Simulation summary

Mg<sub>4</sub>TeO<sub>7</sub> in R3, no. 146 by PET-OMAD-S (machine-learned potential) → volume 12 Å³/atom
Ti<sub>2</sub>Co<sub>2</sub>Cu in Immm, no. 71 by r2SCAN+rVV10 → volume 13 Å³/atom
AgAlSe<sub>2</sub> in P-4m2, no. 115 by SG4 → volume 24 Å³/atom; vs observed: AgAlSe2 (I-42d): volume 23.83 Å³/atom (diffraction)
Ag<sub>2</sub>CdVTe<sub>4</sub> in I-42m, no. 121 by r²SCAN → volume 32 Å³/atom
Ni<sub>5</sub>Sn in Cmmm, no. 65 by N12 (remark: doubtful) → volume 12 Å³/atom
ZrSn<sub>3</sub>S<sub>6</sub>Se<sub>2</sub> in R-3m, no. 166 by r²SCAN → volume 25 Å³/atom
Ag<sub>3</sub>PS<sub>4</sub> in I-42m, no. 121 by DFT-LDA → volume 20 Å³/atom; vs observed: Ag3PS4 (Pmn21): volume 21.32 Å³/atom (diffraction)
GaSb in Fm-3m, no. 225 by HSE → volume 24 Å³/atom